Simulation summary

Formula	Symmetry	System	experiment	Functional	Remark	Result
Bi<sub>3</sub>SbSe<sub>6</sub>	R3m, no. 160	-	-	PBE+D3	doubtful: the gap is so narrow that the bands may be crossed or inverted	calculated band gap 0.03 eV
cubic zirconia	Fm-3m, no. 225	at 16 GPa	ZrO2 (monoclinic, P21/c) at ambient pressure: highest zone-centre phonon = 753 cm⁻¹ (powder, Raman spectroscopy)	PET-OMAD-S (machine-learned potential)	without LO-TO splitting	highest zone-center phonon frequency 613 cm-1
In5P3As2	R3m	-	In5P3As2 (alloy, F-43m): band gap = 0.93 eV (film, 4 K, photoluminescence)	r2SCAN meta-GGA	-	calculated smallest direct gap 0.560 eV
Y2CdSe4	P3m1	at 1 GPa	-	revTPSS	-	calculated band gap 0.59 eV
intermetallic YGa<sub>3</sub>	Pm-3m, no. 221	-	-	SCAN	-	density of states within about 0.2 eV of the Fermi level 0.380 states/eV per atom; mean Fermi velocity 8.065 10⁵ m/s
platinum dioxide	-	freestanding sheet, isotropic in-plane strain of -1.6%	-	GGA-PBEsol	-	mean distance to the nearest neighbour 2.019 Å; height between the outermost atoms 1.938 Å; shortest distance from Pt to its first shell of neighbours 2.019 Å; longest distance from Pt to its first shell of neighbours 2.019 Å
ordered Ge<sub>0.5</sub>Si<sub>0.5</sub>O<sub>2</sub>	P6<sub>3</sub>, no. 173	-	-	GGA-PBE	-	hole mass (harmonic mean over directions) 2.183 m_e
Ru<sub>2</sub>WVO<sub>8</sub> (ruthenium tungsten vanadium oxide)	Cmmm, no. 65	constrained to the Hf<sub>2</sub>WVO<sub>8</sub> lattice	-	r2SCAN meta-GGA	-	mean distance to the nearest neighbour 1.991 Å; mean distance from the Ru site to its 6 nearest neighbours 2.068 Å
cobalt aluminide	P6<sub>3</sub>/mmc, no. 194	non-spin-polarized	CoAl (Pm-3m): density = 6.04 g/cm³ (given as specific gravity)	GGA-PBEsol	-	lattice constant a 2.673 Å; lattice constant c 7.697 Å; density 5.991 g/cm³; mean distance to the nearest neighbour 2.467 Å
WVO<sub>4</sub> (tungsten vanadium oxide)	I-4m2, no. 119	F<sub>222</sub> before optimization	-	PBE+U	-	net magnetic moment 0.43 μB/atom
wurtzite indium antimonide	-	-1% biaxial strain parallel to (0001)	-	TPSS	-	energy relative to the unstrained cell 2.104 meV/atom; mean in-plane stress, positive in tension -0.875 GPa
GaScCl<sub>6</sub> (gallium scandium chloride)	R3, no. 146	-	-	PET-OMat-S+D3(BJ) (machine-learned potential)	-	volume 24.5 Å³/atom
MgCu2-type Ni<sub>2</sub>Y	-	-	Ni2Y (F-43m): Debye temperature = 295 K (polycrystal, calorimetric, Cp/T against T² below 4 K)	GGA-PBE	-	Poisson's ratio (Hill average) 0.322; longitudinal speed of sound in a polycrystal 5.115 km/s; transverse speed of sound in a polycrystal 2.621 km/s; elastic Debye temperature 352.7 K
intermetallic LiPtGa<sub>2</sub>	Fm-3m, no. 225	-	volume = 13.87 Å³/atom (diffraction)	r2SCAN meta-GGA	-	volume 14.2 Å³/atom
Al<sub>2</sub>AsPO<sub>8</sub>	P222, no. 16	-	-	PBE+D3(BJ)	-	mean electron effective mass 0.67 m_e
Pb3SnSTe3	P4/mmm	-0.5% biaxial strain in the (001) plane	-	SevenNet-l3i5 (machine-learned potential)	-	energy relative to the unstrained cell 0.538 meV/atom; mean in-plane stress, positive in tension -0.532 GPa